DFT results

Crystal	Space group	System	Functional	Ionization potential [eV]	measured
Tl₄Ta₂S₁₁ (0 0 1)	P1̄	outermost layer S, subsurface Tl, from the bulk band edges	HSE06	5.4	-
tin(II) iodide (1 0 0)	C2/m	outermost layer a half layer of Sn, subsurface I, from the bulk band edges	HSE06	5.5	SnI2 (C2/m): ionisation energy = 5.64 eV (film, UPS)